Simulation summary

With r2SCAN+D3(BJ)-ATM, we obtain for Ba3SrAg4Se6 (Cm) an electron effective mass of 0.21 electron masses.
With DFT-LDA, we obtain for Sr2Zn3Al (P-6m2) a volume of 23.5 Å³ per atom.
Calculations on Re4CoNiSn6 (Immm) with GGA-PBEsol yield a formation energy of 0.19 eV per atom.
In the lab, unstrained KTaO3 (Pm-3m) shows a highest zone-centre phonon of 546 cm⁻¹ (single crystal, 300 K, hyper-Raman scattering). Calculations on KTaO3 (Pm-3m) (-1% uniaxial strain along [111]) with r²SCAN (remark: without LO-TO splitting) yield a highest zone-center phonon of 540 cm⁻¹.
With GGA-PBEsol, we obtain for Cs2SrF4 (I4/mmm) (-0.5% biaxial strain in the (001) plane) an energy relative to the unstrained cell of 0.264 meV/atom and a mean in-plane stress, positive in tension of -0.366 GPa.
Calculations on BaYCuSe3 (Cmcm) (-1% biaxial strain in the (001) plane) with GGA-PBEsol (remark: without LO-TO splitting) yield a highest zone-center phonon of 207 cm⁻¹.
Calculations on AgIn2PSe2 (I-4m2) with HSE yield a lattice constant a of 4.204 Å, a lattice constant c of 18.59 Å, a density of 5.320 g/cm³, a mean distance to the nearest neighbour of 2.594 Å, a shortest distance from P to its first shell of neighbours of 2.557 Å and a longest distance from P to its first shell of neighbours of 2.557 Å.
In experiments on unstrained SnO2 (P42/mnm), the volume is 11.91 Å³/atom (diffraction). With rigid-ion Morse (force field), we obtain for SnO2 (Pbca) (+1% biaxial strain in the (001) plane) a volume of 11.6 Å³ per atom.
Experiment gives PdGe (Pnma) a resistivity of 30 μΩ cm (film, 295 K). With GGA-PBEsol, we obtain for PdGe (P213) a phonon-limited resistivity at 300 K of 71.5 μΩ cm.
With GGA-PBEsol, we obtain for HfTa2TiN2 (Pm) a phonon-limited resistivity at 300 K of 33.4 μΩ cm.
With PET-MAD-S 1.6 (machine-learned potential), we obtain for BAl2PAs2 (I-4m2) a bulk modulus of 85 GPa.
With r²SCAN, we obtain for MoPdNi2Ge2 (P4mm) (-1.5% uniaxial strain along [001]) a mean transverse strain of 0.637 %.
With GGA-PBEsol, we obtain for GePb2Si2C4Sn (P1) (-0.5% uniaxial strain along [001]) a volume of 16.0 Å³ per atom.
With r²SCAN, we obtain for Hg2Mg4SeTe5 (P3m1) (-1.6% uniaxial strain along [11-20]) a lowest optical phonon at the zone centre (negative if imaginary) of 15.57 cm⁻¹.
Calculations on Mg2LaPtGa (I4mm) with PET-MAD-S 1.6 (machine-learned potential) yield an elastic constant C44 of 19.08 GPa, a Poisson's ratio (Hill average) of 0.375, a longitudinal speed of sound in a polycrystal of 3.800 km/s, a transverse speed of sound in a polycrystal of 1.702 km/s and an elastic Debye temperature of 203.8 K.
With r²SCAN, we obtain for Cs2Rb2NaAg3S4 (Fmm2) a static dielectric constant of 11.8.